Computed values

Pb3TiO6 in R3 by HSE -> V/N 19.1 Å³/atom
Ba1 La1 Mn2 O6 in No. 148 by r²SCAN -> V/N 12.5 Å³/atom
Pt2 Sb1 Te2 in No. 194 by r²SCAN -> V/N 23.8 Å³/atom
hexagonal potassium silicofluoride in No. 186 by HSE -> V/N 14.5 Å³/atom [measured: volume = 14.16 Å³/atom (diffraction)]
Au2 Cd1 Sm2 in No. 127 by r²SCAN -> V/N 24.4 Å³/atom
Hf9 Os3 Pt1 Si1 in No. 194 by r²SCAN -> V/N 19.1 Å³/atom
Mg2 Pt1 Si1 in No. 194 by r²SCAN -> V/N 16.9 Å³/atom [measured: volume = 16.73 Å³/atom (diffraction)]
Ge1 Pt1 Sb2 Sr1 in No. 107 by r²SCANh -> V/N 24.5 Å³/atom